[GLLB-SC] antifluorite Na2S (Fm-3m, #225): electron effective mass = 0.38 electron masses
[DFT (PBEsol)] CaF2-type PtGa2, +1% biaxial strain in the (110) plane: phonon-limited resistivity at 300 K = 11.3 μΩ cm; vs measured: unstrained PtGa2 (Fm-3m): resistivity = 19.05 μΩ cm (single crystal, 293 K, four-probe)